Computed values

LaSeF (P-6m2) by PBEsol → highest Gamma-point phonon wavenumber of the calculated cell 338.7 cm^-1
GaSc2Au (Fm-3m) by WC (remark: doubtful) → Fermi-surface average of vF 3.077 10⁵ m/s
TiNbAu (P4/nmm), +1.6% uniaxial strain along [100] by PBEsol (remark: without LO-TO splitting) → highest optical phonon frequency at Γ 246 cm^-1
In2AsAlSb4 (Pm) by PET-MAD-S 1.6 (machine-learned potential) → average volume per atom 33.1 A^3/atom
InAl2N3 (I-4m2), uniaxial strain ∥ [110]: -3% by PBEsol (remark: without LO-TO splitting) → highest optical phonon frequency at Γ 728 cm^-1
La2Tl2SSe3 (P3m1) by PBEsol (remark: doubtful) → electron band mass 0.81 m₀
Ga2GeTe (I-42d) by r2SCAN → length of lattice vector a 5.962 Å, lattice parameter c 11.94 Å, crystal density 5.317 g/cm^3, avg. NN distance rNN 2.515 Å, min. Ga–1NN distance 2.438 Å, first-shell Ga bond distance (max.) 2.745 Å
Sc3PdGa2 (P4/mmm) by PBEsol → average volume per atom 17.9 A^3/atom
RuSn (P63/mmc) by HISS → wavenumber of the lowest-lying optical phonon at the Brillouin zone centre (negative if imaginary) -31.70 cm^-1
Sc2O (P63mc) by r2SCAN → density of states within about 0.2 eV of the Fermi energy 0.875 states/eV per atom
Mg5Y3 (I4/mmm) by r2SCAN → heat of formation -0.11 eV per atom
Li2TlI3 (P-4m2), P = 4 GPa by r2SCAN (remark: without LO-TO splitting) → highest optical phonon frequency at Γ 424 cm^-1
KCoO2 (P4/nmm), -1% biaxial strain in the (001) plane by HSE06 (remark: not the ground state) → calculated electronic band gap 2.82 eV
Cs3RbCa4As2Sb2 (I4mm) by PBEsol → average volume per atom 38.3 A^3/atom
SnPbSeTe (P63mc) by r2SCAN+rVV10+SOC (remark: doubtful: it includes the strain energy of another functional's geometry) → heat of formation -0.24 eV per atom
RhCu2Al (P4mm) by HISS → density of states within about 0.2 eV of the Fermi energy 0.226 states/eV per atom, Fermi-surface average of vF 8.110 10⁵ m/s
MgGeN2 (I-42d), P = 3 GPa by RS-DDH → calculated lowest direct bandgap 4.399 eV; vs measured: MgGeN2 (Pna21): band gap 4.28 eV (film, optical transmittance)
ScInN2 (I41/amd), +1.5% biaxial strain in the (001) plane, other dimensions held by r2SCAN → avg. NN distance rNN 2.259 Å, min. Sc–1NN distance 2.235 Å, first-shell Sc bond distance (max.) 2.337 Å
PbBr3 (C2/m), +1.12% shear strain between [100] and [010] by HLE16 → calculated electronic band gap 2.09 eV
cubic Sr2Si, ε_biax = -1.6% in the (001) plane by HSE06 → calculated electronic band gap 0.65 eV
SrZrN2 (R-3m) by r2SCAN → calculated lowest direct bandgap 1.115 eV
CaMgIn (P4/nmm), at 2 GPa by PET-OMat-S (machine-learned potential) (remark: without LO-TO splitting) → highest optical phonon frequency at Γ 242 cm^-1
Mn3Co4Ge2 (P-3m1) by HISS → calculated electronic band gap 0.00 eV
Mg2AgInSe4 (I-42m) by HSE06 → Debye temperature from elastic wave velocities 210.6 K
CoCN2 (P63/mmc), ε_biax = -1% in the (0001) plane by HSE06 → density of states within about 0.2 eV of the Fermi energy 0.259 states/eV per atom, energy difference ΔE with respect to the unstrained lattice 1.435 meV per atom, mean in-plane stress (negative in compression) -2.742 GPa
Pt7Ni2 (P-31m), +2.4% biaxial strain in the (11-20) plane, other dimensions held by PBEsol (remark: without LO-TO splitting) → highest optical phonon frequency at Γ 184 cm^-1
HfSnO4 (Cmmm), -2.25% biaxial strain in the (100) plane, other dimensions held by HSE06 → calculated lowest direct bandgap 4.450 eV
IrRh2Te3S6 (C2/m) by PBEsol → average volume per atom 20.7 A^3/atom
AgCd2GaS4 (I-42m) by r2SCAN → mean electronic dielectric constant ε∞ 5.806, static refractive index n(0) averaged over directions 2.410
YLu2F3Br6 (C2/m), uniaxial strain ∥ [001]: +0.5% by r2SCAN+D3(BJ) → length of lattice vector a 5.843 Å, b-axis length 12.92 Å, lattice parameter c 9.147 Å, crystal density 4.865 g/cm^3, avg. NN distance rNN 2.437 Å, min. F–1NN distance 2.117 Å
Y2AlSi2 (Immm) by r2SCAN → heat of formation -0.79 eV per atom
Cu2MnSiS3Te (Cm) by PBEsol (remark: not the ground state; without LO-TO splitting) → highest optical phonon frequency at Γ 471 cm^-1